Computed values

Task: estimate the r²SCAN result for L10 iron palladium (at 7.5 GPa).
Answer: volume 13 Å³ per atom

Task: estimate the PET-OMAD-S (machine-learned potential) result for monoclinic IrCu₂Al₆ in P2/m.
Answer: volume 16 Å³ per atom

Task: estimate the PET-OMAD-S (machine-learned potential) result for CuAu-ordered AlInAs2 in P-4m2 (+1.6% uniaxial strain along [110]).
Answer: volume 26 Å³ per atom

Q: What does GGA-PBE give for fcc cobalt?
A: The volume is 11 Å³ per atom.
When it is measured, the volume is 11.13 Å³/atom (diffraction).

Q: What does PBE+D3(BJ) give for hexagonal WMo₂ReSe₈ in P6̄m2 (+1% biaxial strain in the (0001) plane)?
A: The volume is 20 Å³ per atom.

Task: estimate the MACE-MPA-0 (machine-learned potential) result for tetragonal IrPt₃Si₄ in I4mm.
Answer: volume 14 Å³ per atom

Q: What does GGA-PBEsol give for inverse perovskite Sr₃NSb?
A: The volume is 27 Å³ per atom.

Q: What does r²SCAN give for orthorhombic ZrTaNb₂N₄ in Pmm2 (-2% biaxial strain in the (001) plane)?
A: The volume is 11 Å³ per atom.

Task: estimate the MACE-MPA-0 (machine-learned potential) result for SnSiO4 in Cmmm (+2% biaxial strain in the (010) plane).
Answer: volume 11 Å³ per atom

Q: What does PET-OMat-S (machine-learned potential) give for trigonal Sn₂GeTe₃ in P3̄m1?
A: The volume is 31 Å³ per atom.

Task: estimate the WC result for tetragonal NaCuI₂ in P4/mmm.
Answer: volume 26 Å³ per atom

Q: What does DFT-LDA give for CdHg5S6 in C2 (remark: doubtful: it relaxed to a cell whose proportions differ from the given one's by over 8%)?
A: The volume is 21 Å³ per atom.

Q: What does SevenNet-l3i5 (machine-learned potential) give for wurtzite copper(I) chloride (+1% biaxial strain in the (0001) plane)?
A: The volume is 20 Å³ per atom.
In experiments on unstrained CuCl (P63mc), the volume is 21.25 Å³/atom (diffraction).

Q: What does r²SCAN give for InBi in P63/mmc?
A: The volume is 31 Å³ per atom.
In experiments on InBi (P4/nmm), the volume is 29.88 Å³/atom (diffraction).

Task: estimate the GGA-PBE result for wurtzite CdSe in P63mc.
Answer: volume 30 Å³ per atom
As measured, it has a volume of 28.05 Å³/atom (diffraction).

Task: estimate the GGA-PBE result for silicon.
Answer: volume 21 Å³ per atom
Experimentally, Si (Fd-3m) has a volume of 20.02 Å³/atom (298 K, diffraction).